Calculated properties

compound  symmetry  system  functional  remark  result  lab value
TaRuAl  I4mm  in the unit cell of MoRuAl  DFT (PBEsol)  -  phonon-limited resistivity at 300 K 51.4 μΩ cm  -
Ba2IrO4  I4/mmm  -  PET-OMat-S (machine-learned potential)  -  volume 15.9 Å³/atom  -
MoCo2NiAl2  I4mm  -  DFT (PBEsol)  -  formation energy -0.41 eV/atom  -
Nb2AlC  R-3m  +3% equibiaxial strain in (0001)  DFT (PBEsol)  without LO-TO splitting  highest zone-center phonon frequency 630 cm-1  -
rock-salt zinc sulfide  -  -  DFT-LDA  -  density of states within about 0.2 eV of the Fermi level 0.256 states/eV per atom; mean Fermi velocity 3.925 10⁵ m/s  -
L12 Pd3Cu  -  -  DFT (PBEsol)  -  density of states within about 0.4 eV of the Fermi level 0.986 states/eV per atom  -
silver gallium oxide  I-42d  -  DFT (PBEsol)  -  density of states within about 0.2 eV of the Fermi level 0.271 states/eV per atom  -
KHI2  I4/mcm  -  HSE06 hybrid DFT  without LO-TO splitting  highest zone-center phonon frequency 686 cm-1  -
CaLa2Au  R-3m  -  DFT (PBEsol)  -  formation energy -0.23 eV/atom  -
LiInTe2  P-3m1  +1.5% uniaxial strain along [11-20], other dimensions held  DFT-LDA  -  lowest optical phonon at the zone centre (negative if imaginary) 88.08 cm⁻¹  -
BeZnCd2S4  P-42m  -  SevenNet-0 (machine-learned potential)  -  volume 21.2 Å³/atom  -
wurtzite cadmium selenide  -  +1% equibiaxial strain in (10-10)  PET-OMat-S (machine-learned potential)  -  volume 30.2 Å³/atom  unstrained CdSe (P63mc): volume 28.05 Å³/atom (diffraction)